Simulation summary

Mn2Te3 in R-3c, (0001)-plane biaxial strain: +0.8% by WC -> net magnetic moment 0.00 μB per atom
Sc3InN4 in Cmmm by PET-MAD-S 1.6+D3(BJ) (machine-learned potential) -> volume 11.5 Å³ per atom
spinel ZnSc2O4 by DFT (PBEsol) -> lowest optical phonon at the zone centre (negative if imaginary) 109.1 cm⁻¹
TiCoNi3Si10 in R3m by vdW-DF -> density of states within about 0.4 eV of the Fermi level 0.301 states/eV per atom
SnPbSeTe in P4/mmm by PET-OMAD-S (machine-learned potential) -> volume 30.0 Å³ per atom
MgScAlO4 in R3m, [11-20] axis strained uniaxially by -0.8% by LAK -> computed smallest direct gap 5.390 eV
TiMoN in Imma, [010] axis strained uniaxially by -0.5% by DFT (PBEsol) -> volume 11.8 Å³ per atom
NiCuSnBi in P3m1 by PET-OMat-S (machine-learned potential) -> lowest optical phonon at the zone centre (negative if imaginary) 99.97 cm⁻¹
ThCr2Si2-type LaCo2P2, (110) biaxial strain, ε_∥ = +3%, ε_⊥ = 0 by DFT (PBE) -> density of states within about 0.2 eV of the Fermi level 0.874 states/eV per atom
Ga6Te3Se2S, ultrathin sheet by PBE0 (remark: doubtful) -> ionization potential 6.33 eV
SnGeSeTe in Pmm2 by DFT-LDA -> shear modulus (Hill average) 18.00 GPa, Young's modulus (Hill average) 47.61 GPa, Poisson's ratio (Hill average) 0.323, longitudinal speed of sound in a polycrystal 3.346 km/s, transverse speed of sound in a polycrystal 1.712 km/s, elastic Debye temperature 190.6 K
Bi2Ni2Al2O9 in Pbam by PBE+U -> net magnetic moment 0.13 μB per atom
Ni5Te8 in P-3m1 by DFT (PBE) -> volume 21.9 Å³ per atom
NaLaTi2O6 in P4/mmm, sheared by +1.8% between the [100] and [001] axes by WC -> computed smallest direct gap 2.131 eV
Ga2AlSbAs2 in Cm, (001)-plane biaxial strain: -1% by r2SCAN meta-GGA -> lattice constant a 13.53 Å, lattice constant b 4.082 Å, lattice constant c 5.860 Å, density 4.961 g/cm³, mean distance to the nearest neighbour 2.476 Å, shortest distance from Al to its first shell of neighbours 2.446 Å
K2MgMn4Sn3 in I4/mmm by DFT (PBE) -> largest spin moment on one atom 3.620 μB
B3As3N8 in Pm by DFT (PBE) -> density 4.365 g/cm³, mean distance to the nearest neighbour 1.655 Å, lattice constant a 7.232 Å, lattice constant b 2.812 Å, lattice constant c 7.689 Å, β of the conventional cell 116.1 °
tistarite (Ti2O3), [0001] axis strained uniaxially by +0.5% by DFT (PBE) -> volume 10.6 Å³ per atom [measured: unstrained Ti2O3 (R-3c): volume 10.53 Å³/atom (diffraction)]
SnSSe, ultrathin sheet, in-plane ε_xx = ε_yy = +1.5% by PET-MAD-S 1.6 (machine-learned potential) -> energy relative to the unstrained cell 5.059 meV/atom, mean in-plane stress, positive in tension 1.286 N/m
GeSb2S4 in R3m by rev-vdW-DF2 -> formation energy -0.31 eV per atom
Zn2CrFe3O8 in R-3m by PBE+U -> lattice constant a 6.028 Å, lattice constant c 14.75 Å
Mn2HgTe3 in I-4m2, ↑↓↑↓ spin stacking of (100) planes by HSEsol -> computed band gap 1.45 eV
TiVS4 in P-3m1 by PBE+D3(BJ) -> density 3.706 g/cm³, mean distance to the nearest neighbour 2.374 Å, lattice constant a 3.261 Å, lattice constant c 11.05 Å, mean distance from the V site to its 6 nearest neighbours 2.360 Å
MnFeB8 in P2/m by PET-OMat-S (machine-learned potential) -> bulk modulus 256 GPa
Cd3Mg3SeTe5 in Cm by PET-OMat-S (machine-learned potential) -> volume 34.0 Å³ per atom
ScTeCl, ultrathin sheet, uniaxial ε = +1% along the shortest lattice translation by PW91 -> electron affinity 4.96 eV
Ti4CoAlN2 in P-6m2, +3% uniaxial deformation along [0001], cell otherwise fixed by DFT (PBEsol) -> density of states within about 0.2 eV of the Fermi level 0.765 states/eV per atom, energy relative to the unstrained cell 10.65 meV/atom, uniaxial stress, positive in tension 9.245 GPa
SnWO5 in Pmn21 by DFT (PBEsol) -> formation energy -1.87 eV per atom
chalcopyrite MgSiAs2 in I-42d by revPBE+D3 -> volume 23.5 Å³ per atom
KSrCO3F in P-6m2, (0001)-plane biaxial strain: +2% by DFT (PBE) -> energy relative to the unstrained cell 3.546 meV/atom, mean in-plane stress, positive in tension 1.908 GPa
β-tin-type InSb in I-4m2 by r2SCAN+D3(BJ) -> density of states within about 0.2 eV of the Fermi level 0.378 states/eV per atom, mean Fermi velocity 12.75 10⁵ m/s
LaYO3 in P3m1, (10-10)-plane biaxial strain: -1.5% by SevenNet-l3i5+D3(BJ) (machine-learned potential) -> lowest optical phonon at the zone centre (negative if imaginary) 114.5 cm⁻¹